Calculated properties

| crystal | symmetry | system | theory | remark | result | experiment |
|---|---|---|---|---|---|---|
| ordered NaCl0.8Br0.2 | R-3m, rhombohedral | under biaxial strain of +1.2% in the (0001) plane | DFT (LDA) | - | harmonic mean of the directional hole effective masses 1.154 m_0; ΔE vs. the undeformed cell 0.934 meV/atom; mean in-plane stress (negative in compression) 0.570 GPa | - |
| CoNiSi2 | Pmc21, orthorhombic | under 12 GPa pressure | DFT-PBE | - | mean atomic volume 11 Å^3/atom | - |
| CaMgB8 | Pmn21, orthorhombic | - | DFT-PBE | - | mean atomic volume 9 Å^3/atom | - |
| NaO | P42/mmc, tetragonal | - | MACE-MPA-0 (machine-learned potential) | without LO-TO splitting | ω_max(Γ) 334 1/cm | NaO (P-62m): highest zone-centre phonon 794 cm⁻¹ (powder, Raman) |
| ordered Mg0.6Cd0.4O | Immm, orthorhombic | - | DFT (LDA) | - | mean atomic volume 11 Å^3/atom | - |
| CrSBr | - | 2D form | DFT-HSE06 | - | electron affinity (EA) 4.9 eV | - |
| W2MoO9 | P-3m1, trigonal | under biaxial strain of +1% in the (0001) plane | DFT-PBE | doubtful | effective mass of electrons 0.23 m_0 | - |
| In2GaBi3 | C222, orthorhombic | under biaxial strain of -0.8% in the (100) plane | DFT-PBEsol | - | mean atomic volume 28 Å^3/atom | - |
| K6Si2O7 | P21/c, monoclinic | under biaxial strain of +1.5% in the (100) plane | DFT-r2SCAN | - | ΔE vs. the undeformed cell 1.753 meV/atom; mean in-plane stress (negative in compression) 1.251 GPa | - |
| B11 TiAg | P4/nmm, tetragonal | [100] axis strained uniaxially by -0.75% | DFT-PBEsol | - | N(E) within ~0.2 eV of EF 0.488 states/eV per atom; Fermi velocity averaged over the Fermi surface 3.755 10⁵ m/s; ΔE vs. the undeformed cell 0.596 meV/atom; applied uniaxial stress (σ > 0 for tension) -1.192 GPa | - |
| Sr2NbZrO6 | P4/mmm | at 5 GPa | DFT-PBE | - | N(E) within ~0.2 eV of EF 0.206 states/eV per atom | - |
| cubic perovskite CsCaF3 | Pm-3m | -2% biaxial strain in the (001) plane | PBE0@PBE | - | calculated direct gap Eg,dir 10.36 eV | - |